Computed values

* LiGaSi2O6 in C2/c: hybrid DFT (HSE06) volume per atom 10.2 Å^3/atom [measured: volume = 10.12 Å³/atom (303 K, diffraction)]
* Ti3Ni20B6C in Imm2, No. 44, spin-unpolarized: DFT (r2SCAN) volume per atom 9.8 Å^3/atom
* SrCa(CO3)2 in Pmc21: DFT (r2SCAN) volume per atom 12.3 Å^3/atom [measured: volume = 12.24 Å³/atom (diffraction)]
* ZrTiSi in I4/mmm, No. 139: DFT (PBEsol) volume per atom 17.1 Å^3/atom